Computed values

Within HSE06, MgCdZn2Se4 [I-42m] is found to have a calculated VBM–CBM gap of 2.3 eV.
Within HSE03, Ag₂GeS₃ [Cc, #9] (+1% biaxial strain parallel to (010), zero out-of-plane strain) is found to have a calculated VBM–CBM gap of 1.4 eV. As measured, unstrained Ag2GeS3 (Cmc21) has a band gap of 2.04 eV (powder, UV-vis diffuse reflectance).